Simulation summary

We ran PBEsol on HfZrTiN3 (P3m1, no. 156) (-2% uniaxial strain parallel to [0001]) and found that its lattice parameter a is 3.157 Å, its lattice parameter c is 7.483 Å, its density is 9.246 g/cm3, its ⟨d_NN⟩ is 2.187 Å, its min. Zr–1NN distance is 2.235 Å and its largest Zr–ligand distance in the first coordination shell is 2.275 Å. We ran PET-MAD-S 1.6 (machine-learned potential) on GaZnAlO4 (R3m, no. 160) and found that its wavenumber of the lowest-lying optical phonon at the Brillouin zone centre (negative if imaginary) is 109.6 1/cm. We ran PBEsol+D3 on TlAlPAs (R3m, no. 160) and found that its ΔE_f is -0.12 eV/atom. When Be3CdS3Se (R3m) (on the lattice of Be3ZnS3Se) is calculated with r2SCANh, the calculated band gap E_g is 1.69 eV. We ran LAK on TaMoCN (R3m, no. 160) and found that its D(E) averaged from about 0.2 eV below to about 0.2 eV above E_F is 0.346 states/eV per atom and its mean Fermi velocity ⟨v_F⟩ is 5.727 10⁵ m/s. When Sr2HfSnO6 (C2/m, no. 12) is calculated with LDA, the orientationally averaged effective hole mass (harmonic average) is 2.117 m₀. We ran PBEsol on CuPt-ordered GaP0.5As0.5 (remark: without LO-TO splitting) and found that its highest optical phonon frequency at Γ is 350 1/cm. When LaAs3O9 (C222_1, no. 20) (at the lattice parameters of LaP3O9) is calculated with PBEsol, the ⟨d_NN⟩ is 1.728 Å and the mean distance between the arsenic site and the 4 closest atoms is 1.709 Å. We ran PET-MAD-S 1.6 (machine-learned potential) on wurtzstannite AZTS and found that its ΔE_f is -0.51 eV/atom. When ordered Hf0.25Zr0.5Ti0.25Se2 (P2/m, no. 10) (+0.5% isotropic strain within the (100) plane) is calculated with r2SCAN+D3(BJ), the lattice parameter a is 6.121 Å, the b-axis length is 3.740 Å, the lattice parameter c is 12.94 Å, the density is 5.831 g/cm3, the ⟨d_NN⟩ is 2.629 Å and the min. Zr–1NN distance is 2.665 Å. When Nb2CN (Fd-3m, no. 227) is calculated with vdW-DF-cx, the D(E) averaged from about 0.4 eV below to about 0.4 eV above E_F is 0.359 states/eV per atom. We ran PET-OMat-S (machine-learned potential) on Pb2ScVO6 (P4/mmm, no. 123) and found that its wavenumber of the lowest-lying optical phonon at the Brillouin zone centre (negative if imaginary) is -411.5 1/cm. When Al3Te2S (P-3m1, no. 164) is calculated with LDA (remark: doubtful), the D(E) averaged from about 0.2 eV below to about 0.2 eV above E_F is 0.453 states/eV per atom. When Ti2NiSi6 (Immm, no. 71) is calculated with LDA, the D(E) averaged from about 0.2 eV below to about 0.2 eV above E_F is 0.605 states/eV per atom. When InGa5N6 (R3, no. 146) ((11-20) plane strained biaxially by +1.6%, remaining dimensions unchanged) is calculated with GLLB-SC, the calculated direct band gap is 1.902 eV. When RuRh2Al3 (Cmmm) is calculated with PBE, the ΔE_f is -0.98 eV/atom. When PtNi3AuZn3 (P-4m2, no. 115) (-0.8% isotropic strain within the (100) plane) is calculated with PBE (remark: doubtful: the average over energy may be far from the value at the Fermi level itself, and can even change the other way), the D(E) averaged from about 0.2 eV below to about 0.2 eV above E_F is 0.661 states/eV per atom. We ran PET-OMat-S (machine-learned potential) on TiNbRu4Al2 (R-3m, no. 166) and found that its G_VRH is 96.78 GPa, its polycrystalline Young's modulus (Hill) is 252.2 GPa, its elastic stiffness c11 is 341.8 GPa, its elastic stiffness c12 is 148.4 GPa, its elastic stiffness c13 is 148.9 GPa and its elastic stiffness c33 is 342.4 GPa. We ran vdW-DF-C09 on wurtzite InN (P63mc) and found that its wavenumber of the lowest-lying optical phonon at the Brillouin zone centre (negative if imaginary) is 76.12 1/cm. We ran vdW-DF-C09 on TaSe4 (P4/mcc) and found that its ΔE_f is -0.53 eV/atom. When ReMoO6 (P4/mbm, no. 127) is calculated with PET-OMat-S (machine-learned potential), the wavenumber of the lowest-lying optical phonon at the Brillouin zone centre (negative if imaginary) is -119.4 1/cm. We ran HSE06@PBE on Y2Ga5BN8 (P3m1) (at 9 GPa) and found that its calculated band gap E_g is 2.53 eV. When a free-standing 2D crystal of Sc2SSe2 is calculated with r²SCAN, the electron affinity is 5.11 eV. When anti-CdCl2-type dicesium oxide (R-3m, no. 166) (+1% isotropic strain within the (0001) plane) is calculated with WC, the mean atomic volume is 36.1 Å³ per atom. Experimentally, unstrained Cs2O (R-3m) has a volume of 33.10 Å³/atom (diffraction). We ran HSE06@PBE on RbCl (rubidium chloride) (Pm-3m, no. 221) (+0.5% isotropic strain within the (110) plane) and found that its calculated band gap E_g is 6.40 eV. When unstrained RbCl (Fm-3m) is measured, the band gap is 8.3 eV. When LuRe6Sn6 (P6/mmm, no. 191) (+2.4% isotropic strain within the (0001) plane) is calculated with PBEsol, the mean atomic volume is 19.0 Å³ per atom. When InGaS3 (C2/m, no. 12) (+1% isotropic strain within the (001) plane) is calculated with r²SCAN (remark: doubtful), the orientationally averaged effective hole mass (harmonic average) is 1.011 m₀. When Pt2CoPdSi8 (R-3m, no. 166) is calculated with LDA, the D(E) averaged from about 0.4 eV below to about 0.4 eV above E_F is 0.226 states/eV per atom. When GeSiN2O (P2_1, no. 4) ((100) plane strained biaxially by +2%, remaining dimensions unchanged) is calculated with r2SCAN+D3(BJ), the calculated band gap E_g is 3.79 eV. When CsInNb2O7 (P4/mmm, no. 123) (at the lattice parameters of CsLaNb2O7) is calculated with PBEsol (remark: doubtful), the D(E) averaged from about 0.4 eV below to about 0.4 eV above E_F is 0.118 states/eV per atom. We ran PBE0@PBE on a free-standing 2D crystal of SnBiSbTe4 (under an in-plane biaxial strain of +1.5%) and found that its electron affinity is 4.25 eV. When Si5Ge3Sn2 (R3m) (at 1 GPa) is calculated with PBEsol, the mean atomic volume is 22.8 Å³ per atom.